BiCl<sub>2</sub>CuS [Cmcm] by hybrid DFT (HSE06) → V/N 22.4 Å³/atom [measured: volume 21.81 Å³/atom (diffraction)]
Au<sub>3</sub>Te<sub>4</sub>V [P-43m] by DFT (r2SCAN) → V/N 30.6 Å³/atom